Computed values

Task: estimate the r²SCAN result for Y2Sc3Ni3 [P21/c].
Answer: average volume per atom 20.1 A^3/atom

Task: estimate the r²SCAN result for intermetallic BaSrPb2Sn2 [P2/m].
Answer: average volume per atom 35.6 A^3/atom

Q: What does r²SCAN+rVV10 give for Ga1 Hf1 O6 Sb1 [P21/c]?
A: The average volume per atom is 10.7 A^3/atom.

Q: What does r²SCAN give for rock-salt yttrium monoxide?
A: The average volume per atom is 13.8 A^3/atom.

Q: What does r²SCAN give for Hg1 I2 Se1 Zn1 [Cm]?
A: The average volume per atom is 33.6 A^3/atom.

Q: What does r²SCAN+rVV10 give for ZrV2S5 (zirconium vanadium sulfide) [P-1]?
A: The average volume per atom is 18.9 A^3/atom.

Task: estimate the r²SCAN+rVV10 result for O3 S1 Te2 [P1].
Answer: average volume per atom 19.9 A^3/atom

Task: estimate the r²SCAN result for intermetallic Na3Os5Pb2 [P-3m1].
Answer: average volume per atom 21.8 A^3/atom

Task: estimate the r²SCAN result for defect chalcopyrite zinc gallium selenide [I-4].
Answer: average volume per atom 24.2 A^3/atom

Task: estimate the r²SCAN+U result for ScCrF5 (scandium chromium fluoride) [P4/nmm].
Answer: average volume per atom 15.7 A^3/atom

Task: estimate the r²SCAN+rVV10 result for intermetallic BaCdInBi2 [R-3m].
Answer: average volume per atom 35.7 A^3/atom

When CoP3 (Im-3) is measured, the volume is 14.33 Å³/atom (diffraction).
Task: estimate the r²SCAN result for CoP3 (cobalt triphosphide) [Im-3].
Answer: average volume per atom 14.2 A^3/atom

Task: estimate the r²SCAN+rVV10 result for B2 O5 Si1 [P-1] (NM calculation).
Answer: average volume per atom 11.4 A^3/atom

Task: estimate the r²SCAN result for ZrNb2O5 (zirconium niobium oxide) [I-4m2].
Answer: average volume per atom 13.1 A^3/atom

Task: estimate the r²SCAN+U result for Cu2Au2TiO4 [P21].
Answer: average volume per atom 12.3 A^3/atom

Q: What does r²SCAN give for C1 S5 Sr1 Zr3 [P-1]?
A: The average volume per atom is 22.0 A^3/atom.

Task: estimate the r²SCAN+rVV10 result for MgNiFeSnSe4 [P4mm].
Answer: average volume per atom 21.5 A^3/atom

Task: estimate the r²SCAN+rVV10 result for PtInS4 [P-1].
Answer: average volume per atom 21.8 A^3/atom

Q: What does r²SCAN give for Hf4PtSi5 (hafnium platinum silicide) [P21/m]?
A: The average volume per atom is 16.8 A^3/atom.

Q: What does r²SCAN give for Na3Mn2P3 [P21]?
A: The average volume per atom is 19.7 A^3/atom.

Task: estimate the r²SCAN result for CoGaAl2 [Cm] (no spin).
Answer: average volume per atom 14.3 A^3/atom

Task: estimate the r²SCAN+U result for Co2GaF7 (cobalt gallium fluoride) [P21/c].
Answer: average volume per atom 11.5 A^3/atom

Task: estimate the r²SCAN result for Ti2Fe2GaC3 (titanium iron gallium carbide) [P63/mmc].
Answer: average volume per atom 10.4 A^3/atom

Experiment gives Sc2O3 (Ia-3) a volume of 11.96 Å³/atom (diffraction).
Q: What does r²SCAN give for Sc2O3 (scandium oxide) [I4/m] (NM calculation)?
A: The average volume per atom is 16.3 A^3/atom.